{"formula": "intermetallic TiNbMoCu", "sg": "Pmmm, orthorhombic", "xc": "SevenNet-l3i5 (machine-learned potential)", "volume [Å³ per atom]": 16}
{"formula": "calcium mercury oxide Ca2HgO3", "sg": "P-3m1, trigonal", "xc": "HSE06", "volume [Å³ per atom]": 14}
{"formula": "Ir4S3Sb4Te", "sg": "R3, rhombohedral", "case": "with the lattice vectors of Ir4Bi4TeS3", "xc": "r²SCAN", "theoretical band gap [eV]": 1.1}
{"formula": "3R graphite (C)", "case": "under 2 GPa pressure", "xc": "vdW-DF3-opt1", "volume [Å³ per atom]": 8, "experimental value": "C (R-3m) at ambient pressure: volume = 8.74 Å³/atom (diffraction)"}
{"formula": "intermetallic HfMn2Al5", "sg": "I4/mmm, tetragonal", "xc": "PET-OMat-S (machine-learned potential)", "formation energy [eV per atom]": -0.3}
{"formula": "Ge5SSe2Te2", "sg": "R-3m, rhombohedral", "case": "under 4 GPa pressure", "xc": "HSE06", "remark": "doubtful: the k-points may have missed a band edge, or a crossing of bands", "theoretical band gap [eV]": 0.2}
{"formula": "Cl2INa", "sg": "P63/mmc, hexagonal", "xc": "GW (G0W0 from r2SCAN)", "theoretical smallest direct gap [eV]": 4.367}
{"formula": "Cu2AuGaSe4", "sg": "I-42m", "case": "+2% biaxial strain in the (100) plane", "xc": "PBEsol", "volume [Å³ per atom]": 22}
{"formula": "B2N3P3Sb4", "sg": "P3m1, trigonal", "xc": "LDA", "density of states within about 0.4 eV of the Fermi level [states/eV per atom]": 0.318}
{"formula": "HfPd8", "sg": "I4/mmm", "xc": "PBEsol", "volume [Å³ per atom]": 15}
{"formula": "ILaNiO6", "sg": "P312, trigonal", "xc": "PBEsol", "shear modulus (Hill average) [GPa]": 49.74, "Young's modulus (Hill average) [GPa]": 132.8, "elastic constant C11 [GPa]": 218.5, "elastic constant C12 [GPa]": 118.8, "elastic constant C13 [GPa]": 93.25, "elastic constant C33 [GPa]": 174.3}
{"formula": "intermetallic MnPtCu2", "sg": "P4/mmm, tetragonal", "xc": "HSE06", "density of states within about 0.2 eV of the Fermi level [states/eV per atom]": 0.160, "spin polarisation near the Fermi level [%]": -4.95, "largest spin moment on one atom [μB]": 4.345}
{"formula": "intermetallic Ag7Tl", "sg": "Fm-3m, cubic", "xc": "SevenNet-0 (machine-learned potential)", "shear modulus (Hill average) [GPa]": 13.09, "Young's modulus (Hill average) [GPa]": 37.15, "elastic constant C11 [GPa]": 90.26, "elastic constant C12 [GPa]": 70.40, "elastic constant C44 [GPa]": 15.74, "Poisson's ratio (Hill average)": 0.420}
{"formula": "B3InN2P2", "sg": "Pmm2, orthorhombic", "case": "+3% biaxial strain parallel to (010), zero out-of-plane strain", "xc": "HSE06", "theoretical band gap [eV]": 0.7}
{"formula": "Ag2SbScSe4", "sg": "Ama2, orthorhombic", "case": "with the lattice vectors of Ag2SbGaSe4", "xc": "EV93", "theoretical smallest direct gap [eV]": 0.896}
{"formula": "Ba2Cu2Cd2O5", "sg": "C2/m", "xc": "PBEsol", "volume [Å³ per atom]": 15}